K4Y3ScS8 [R-3m]
functional: r2SCAN+rVV10
K 3p electron count per atom (filled states): 6.0
band center ε_3p − E_VBM of occupied K states: -12.81 eV
Y 4d electron count per atom (filled states): 1.8
Sc 3d electron count per atom (filled states): 1.5
S 3p electron count per atom (filled states): 5.0
band center ε_3p − E_VBM of occupied S states: -1.53 eV

C17H13ClN4O [P-1]
functional: r2SCAN+rVV10
mean atoms-in-molecules (AIM) charge on C: 0.19 e
mean atoms-in-molecules (AIM) charge on H: 0.20 e
mean atoms-in-molecules (AIM) charge on O: -1.25 e
mean atoms-in-molecules (AIM) charge on N: -1.07 e
mean atoms-in-molecules (AIM) charge on Cl: -0.26 e

Ni5O15Sr6 [R32]
functional: r2SCAN+U
electron DOS effective mass: 7.5 mₑ
electron effective density of states (Nc) at room temperature: 5.2e+20 per cm³
energy offset of the next same-spin conduction band: 0.00 eV
ΔE from CBM to opposite-spin CBM: 0.01 eV
valence-band hole effective mass: 21 mₑ
density-of-states mass md* for holes: 15 mₑ

Er2K2NpSe6 [C2/m]
functional: HSE06
remark: 4f levels left out
calculated smallest direct band-gap energy Eg,dir: 2.54 eV

NaS7SiY3 [P6_3]
functional: r2SCAN
electron DOS effective mass: 1.5 mₑ
electron effective density of states (Nc) at room temperature: 4.8e+19 per cm³
energy separation to the next conduction band: 0.35 eV
valence-band hole effective mass: 2.1 mₑ
density-of-states mass md* for holes: 2.6 mₑ
NV (300 K): 1e+20 per cm³

Ag6Se2F [C2/m]
functional: r2SCAN
nearest-neighbour Ag–F distance: 2.51 angstrom
nearest-neighbour Ag–Se distance: 2.73 angstrom

MnO7Y3 [C222_1]
functional: r2SCAN+U
average Bader volume per Y atom: 12.2 Å^3
average Bader volume per Mn atom: 6.9 Å^3
average Bader volume per O atom: 13.6 Å^3

MnRuSc [Imma]
functional: r2SCAN
B0: 132 GPa

ordered Rb0.5Na0.5TlCl4 [I-4]
functional: r2SCAN+rVV10
electron effective mass: 0.64 mₑ

Mg4IrBi [C2/c]
functional: r2SCAN
mean atoms-in-molecules (AIM) charge on Mg: 1.47 e
mean atoms-in-molecules (AIM) charge on Ir: -3.59 e
mean atoms-in-molecules (AIM) charge on Bi: -2.30 e

Au5Zn5Al [P-1]
functional: r2SCAN
Au 5d electron count per atom (filled states): 9.7
centre of gravity of the occupied Au 5d states with respect to the Fermi energy: -5.18 eV
Zn 3d electron count per atom (filled states): 10
centre of gravity of the occupied Zn 3d states with respect to the Fermi energy: -7.83 eV
Al 3p electron count per atom (filled states): 3.0
centre of gravity of the occupied Al 3p states with respect to the Fermi energy: -4.21 eV

ordered Mg0.5Zn2.5Ag2 [P4/mmm]
functional: r2SCAN
plasma frequency: 7.73 eV
root-mean-square Fermi velocity: 12.5 ×10⁵ m/s
ρ·λ: 10.7 ×10⁻¹⁶ Ω m²
smallest intraband plasma frequency: 7.56 eV
ωp,max: 7.81 eV
electrical resistivity times electron mean free path (ρ·λ) for transport along the best axis: 10.4 ×10⁻¹⁶ Ω m²

AgCd2GaSe4 [I-42m]
functional: r2SCAN+rVV10 shifted to the HSE06 gap
n(E ⊥ c) at 589 nm: 2.83
refractive index along the c axis at 589 nm: 2.74

Li3PaS6Sc2 [C2/m]
functional: r2SCAN
largest magnetic moment from the spin density integrated over an atomic sphere: 0.92 μ_B

EuO6Ta2 [Pnma]
functional: r2SCAN
Eu-site Vzz: 13.7 ×10²¹ V/m²
Eu quadrupolar asymmetry parameter ηQ: 0.01
absolute value of eQV_zz/h at the europium nucleus: 299 MHz
max. NQR freq. (Eu): 89.6 MHz
Ta-site Vzz: -11.2 ×10²¹ V/m²
Ta quadrupolar asymmetry parameter ηQ: 0.46

Cr2PtRh [Pmm2]
functional: r2SCAN
plasma frequency: 3.87 eV
root-mean-square Fermi velocity: 3.34 ×10⁵ m/s
ρ·λ: 12.0 ×10⁻¹⁶ Ω m²
smallest intraband plasma frequency: 3.67 eV
ωp,max: 3.99 eV
electrical resistivity times electron mean free path (ρ·λ) for transport along the best axis: 11.4 ×10⁻¹⁶ Ω m²

Ca3Cu2Si3 [Cmcm]
functional: r2SCAN
absorptive part of the interband relative permittivity at 0.5 eV: 22
absorptive part of the interband relative permittivity at 0.75 eV: 17
absorptive part of the interband relative permittivity at 1 eV: 18
absorptive part of the interband relative permittivity at 1.25 eV: 16
absorptive part of the interband relative permittivity at 1.5 eV: 13
absorptive part of the interband relative permittivity at 2 eV: 17

Mg2Hf4Zr [Cmmm]
functional: r2SCAN
density of states at the Fermi level with spin-orbit coupling: 0.81 per eV per atom
cohesion energy calculated with SO coupling: 4.65 eV atom⁻¹

As2EuZn2 [P-3m1]
functional: r2SCAN
μ_0M_s: 0.75 T
spin polarisation P(EF): 86 %
experimental value: saturation moment per atom = 1.4 μB (trigonal, single crystal, 2 K, VSM magnetization)

Cl6MnTiTl [Cc]
functional: r2SCAN+U+rVV10
Tl 6s electron count per atom (filled states): 2.0
band center ε_6s − E_VBM of occupied Tl states: -3.72 eV
Tl 6p electron count per atom (filled states): 0.7
Mn 3d electron count per atom (filled states): 5.2
band center ε_3d − E_VBM of occupied Mn states: -3.44 eV
Ti 3d electron count per atom (filled states): 2.4

Al5CrLa [P4/mmm]
functional: r2SCAN
Re(ε) at 633 nm: -4.4
dielectric loss factor ε″ at 633 nm wavelength: 29

C14H8Mn2MoN12 [P-1]
functional: r2SCAN+rVV10 shifted to the HSE06 gap
long-wavelength limit of the optical refractive index n∞: 1.78
high-frequency relative permittivity: 3.16
real refractive index (589 nm): 1.82
birefringence Δn at long wavelengths: 0.129
Δn(589 nm): 0.136
Abbe number Vd: 25

IrPt4Rh4 [I4/mmm], 193Ir Mössbauer effect
functional: r2SCAN
Ir isomer shift relative to Ir metal: -0.26 mm/s

B14NiSc4 [P4/mnc]
functional: r2SCAN
absolute value of eQV_zz/h at the nickel nucleus: 18.3 MHz
max. NQR freq. (Ni): 9.17 MHz